Computed values

| Compound | Symmetry | Case | expt. | Functional | Remark | Result |
|---|---|---|---|---|---|---|
| PdTa2S6 | C2/m | -1.5% [010] uniaxial strain | - | DFT (PBE) | - | density of states within about 0.2 eV of the Fermi energy 0.142 states/eV per atom |
| ordered Mg0.5Zn0.5O | R3m | under 2 GPa pressure | - | rigid-ion Morse (force field) | - | mean atomic volume 11.7 A^3/atom |
| PdK2C2 | P-3m1 | under uniaxial strain of +2.4% in the [0001] direction, other dimensions fixed | unstrained PdK2C2 (P-3m1): highest zone-centre phonon = 1850 cm⁻¹ (powder, Raman) | DFT (PBE) | without LO-TO splitting | highest phonon wavenumber at q = 0 (without LO–TO splitting) 1784 cm^-1 |
| SnPbO2 | - | freestanding sheet | - | DFT (PBE) | - | electron effective mass m* 0.52 m_e |